Computed values

| formula | space group | theory | transverse speed of sound in a polycrystal [km/s] | elastic Debye temperature [K] | expt. |
|---|---|---|---|---|---|
| aluminum | - | PBEsol | 3.317 | 438.5 | transverse speed of sound = 3.04 km/s (polycrystal, 295 K), Debye temperature = 398 K (representative value) |
| Al$_{4}$P$_{3}$Sb | Amm2 | PBE | 3.741 | 435.4 | - |
| gallium nitride | P6$_{3}$/mmc | r2SCAN | 3.788 | 560.4 | GaN (P63mc): transverse speed of sound = 4.444 km/s (single crystal, average of measured single-crystal elastic constants), Debye temperature = 600 K (298 K) |
| Na2YSe2F | Cmmm | PBEsol | 2.606 | 301.2 | - |